Computed values

revPBE predicts that Ba2Cu3O4Cl2 (I4/mmm) has a Cu spin magnetic moment ms of 0.43 μB. In the lab, it shows an ordered moment of 0.58 μB (for Cu, 5 K, neutron powder diffraction).